First-principles data

AgCuTl2Te4 (I-4), on the lattice of AgCuIn2Te4; DFT-HSE06; calculated band gap 0.0 eV
rhombohedral zinc indium sulfide (No. 160), +0.5% equibiaxial strain in (0001); rVV10 (remark: doubtful: the gap is so narrow that the bands may be crossed or inverted); calculated band gap 0.1 eV; vs measured: unstrained ZnIn2S4 (R3m): band gap = 2.99 eV (single crystal, 91 K, optical absorption)
Cu3Au-type Pt$_3$In, under uniaxial strain of +0.75% in the [111] direction; SCAN+rVV10; calculated band gap 0.0 eV; vs measured: unstrained Pt3In (Cu3Au type, Pm-3m): band gap = 0 eV (a metal, no gap)
Fe$_3$AlNi$_2$ (No. 156); HISS; calculated band gap 0.0 eV
HfIrGa$_5$ (No. 123); DFT-r2SCAN; calculated band gap 0.0 eV
Cd$_4$S$_3$Te (No. 8), under uniaxial strain of -0.5% in the [100] direction; DFT-PBEsol; calculated band gap 0.4 eV
GaInS$_2$ (No. 160), with the lattice vectors of ScInS$_2$; DFT (LDA) (remark: doubtful: a control may not isolate what it is meant to, or may not be quite as described); calculated band gap 0.0 eV
Sc$_2$Al$_3$Ge (No. 166); HISS; calculated band gap 0.0 eV
Hf$_3$Ge$_3$N$_8$ (No. 166), -3% equibiaxial strain in (11$\bar{2}$0); PBE0; calculated band gap 3.1 eV
La$_2$PtAl$_3$ (No. 166), under an applied pressure of 2 GPa; r²SCAN-L; calculated band gap 0.0 eV
Ca$_2$LaTaO$_6$ (No. 12); DFT (LDA); calculated band gap 3.3 eV
SnSi$_3$ (No. 44), under uniaxial strain of +0.8% in the [001] direction; DFT-r2SCAN; calculated band gap 0.4 eV
TaZnSi2 (P4/mmm); WC; calculated band gap 0.0 eV
LuO$_2$ (No. 12); DFT (LDA); calculated band gap 3.7 eV
LiTlBr2 (Cmcm); DFT-HSE06; calculated band gap 3.9 eV
CsNa$_2$Sb (No. 166); DFT-HSE06; calculated band gap 0.9 eV